1. Ga2SbP2As (space group Imm2, #44): PET-OMat-S (machine-learned potential) lowest zone-center optical phonon frequency (negative if imaginary) 61.13 1/cm
2. In2Ga2SSe3 (space group P3m1, #156), +1% isotropic strain within the (0001) plane: PBE+D3(BJ) lowest zone-center optical phonon frequency (negative if imaginary) 20.19 1/cm
3. CdSiN2 (space group R3m): DFT (PBEsol) lowest zone-center optical phonon frequency (negative if imaginary) 115.0 1/cm
4. Bi4NO4Cl (space group C2/m, #12): SevenNet-0 (machine-learned potential) lowest zone-center optical phonon frequency (negative if imaginary) -159.2 1/cm
5. Cd3MgCu2O6 (space group P31m, #157): PET-OMat-S (machine-learned potential) lowest zone-center optical phonon frequency (negative if imaginary) 66.17 1/cm
6. ZrTeS5 (space group Amm2, #38): MACE-MPA-0 (machine-learned potential) lowest zone-center optical phonon frequency (negative if imaginary) -248.8 1/cm
7. half-Heusler LuNiBi: SevenNet-l3i5 (machine-learned potential) lowest zone-center optical phonon frequency (negative if imaginary) 111.3 1/cm
8. PtCoSi2 (space group Pmc21, #26): DFT (PBE) lowest zone-center optical phonon frequency (negative if imaginary) 86.42 1/cm
9. B2NP (space group R3m, #160), (0001) biaxial strain, ε∥ = +3%, ε⊥ = 0: SevenNet-0 (machine-learned potential) lowest zone-center optical phonon frequency (negative if imaginary) 269.5 1/cm
10. zinc-blende GaN (space group F-43m), -2.4% biaxial strain in the (001) plane: DFT (PBEsol) lowest zone-center optical phonon frequency (negative if imaginary) 544.9 1/cm, orientationally averaged electronic relative permittivity εr,∞ 5.822 [experiment: unstrained GaN (zinc blende, F-43m): electronic permittivity = 5.35 (single crystal, 300 K)]
11. alpha-trisilicon tetranitride (space group P31c, #159): PET-OMat-S (machine-learned potential) lowest zone-center optical phonon frequency (negative if imaginary) 147.6 1/cm
12. CdHgSTe (space group P3m1, #156), (0001) biaxial strain, ε∥ = +1.6%, ε⊥ = 0: DFT (PBE) lowest zone-center optical phonon frequency (negative if imaginary) 22.42 1/cm
13. Mo2SSe3, sheet, +2% uniaxial strain along a shortest lattice vector: Stillinger-Weber (force field) lowest zone-center optical phonon frequency (negative if imaginary) 124.2 1/cm
14. BN (space group Fmm2), -1% uniaxial strain along [010]: DFT-LDA lowest zone-center optical phonon frequency (negative if imaginary) 757.5 1/cm
15. B2O3 (boric oxide) (space group R-3c, #167): r2SCAN+rVV10 lowest zone-center optical phonon frequency (negative if imaginary) 42.85 1/cm
16. SrAgNiAs2 (space group I-4m2, #119): MACE-MPA-0 (machine-learned potential) lowest zone-center optical phonon frequency (negative if imaginary) -31.43 1/cm
17. AlCl3 (aluminum trichloride), isolated sheet, biaxially strained in plane by -2%: r2SCAN meta-GGA lowest zone-center optical phonon frequency (negative if imaginary) 122.5 1/cm
18. L12 TaIr3 (space group Pm-3m): DFT (PBEsol) lowest zone-center optical phonon frequency (negative if imaginary) 130.0 1/cm
19. 9R metallic lithium, +2% strain along the [0001] axis, no transverse cell relaxation: PET-MAD-S 1.6 (machine-learned potential) lowest zone-center optical phonon frequency (negative if imaginary) 101.8 1/cm
20. Cu3Al (space group P4/mmm, #123), uniaxial strain ε = -4.5% along [001]: PET-OMat-S (machine-learned potential) lowest zone-center optical phonon frequency (negative if imaginary) 138.4 1/cm
21. GeSi5C6 (space group P3m1, #156), -1.5% isotropic strain within the (0001) plane: GFN1-xTB (tight binding) lowest zone-center optical phonon frequency (negative if imaginary) 102.8 1/cm
22. L12 Cu3Pt: EAM (force field) lowest zone-center optical phonon frequency (negative if imaginary) 143.0 1/cm
23. Co3GeSi4 (space group R3, #146): GFN1-xTB (tight binding) lowest zone-center optical phonon frequency (negative if imaginary) 84.23 1/cm
24. Ga5AlNAs5 (space group Pm, #6): PET-OMat-S (machine-learned potential) lowest zone-center optical phonon frequency (negative if imaginary) 50.33 1/cm
25. InTaC2 (space group P63mc, #186): DFT (PBE) lowest zone-center optical phonon frequency (negative if imaginary) 47.24 1/cm
26. Cs3NbAl2Ge3 (space group P-62m, #189): PET-OMat-S (machine-learned potential) lowest zone-center optical phonon frequency (negative if imaginary) 51.06 1/cm
27. layered perovskite distrontium titanate, +1% isotropic strain within the (110) plane: DFT (PBE) lowest zone-center optical phonon frequency (negative if imaginary) 79.36 1/cm, orientationally averaged electronic relative permittivity εr,∞ 5.004, zero-frequency electronic refractive index (directional average) 2.237 [experiment: unstrained Sr2TiO4 (I4/mmm): electronic permittivity = 4.5 (powder, infrared reflectivity fit)]
28. RuFe3N (space group C2, #5): PET-OMat-S (machine-learned potential) lowest zone-center optical phonon frequency (negative if imaginary) -125.7 1/cm
29. Pt2Ni2SiGe3 (space group Pm, #6): MACE-MPA-0 (machine-learned potential) lowest zone-center optical phonon frequency (negative if imaginary) 69.15 1/cm
30. ZrN (space group P63/mmc), -1% biaxial strain in the (11-20) plane: DFT-LDA lowest zone-center optical phonon frequency (negative if imaginary) 190.6 1/cm
31. Cu2ClF (space group P4/mmm, #123): SevenNet-l3i5 (machine-learned potential) (remark: doubtful: it relaxed to a cell whose proportions differ from the given one's by over 8%) lowest zone-center optical phonon frequency (negative if imaginary) -120.5 1/cm
32. YSc6AlN8 (space group Pm, #6): SevenNet-l3i5 (machine-learned potential) lowest zone-center optical phonon frequency (negative if imaginary) 30.33 1/cm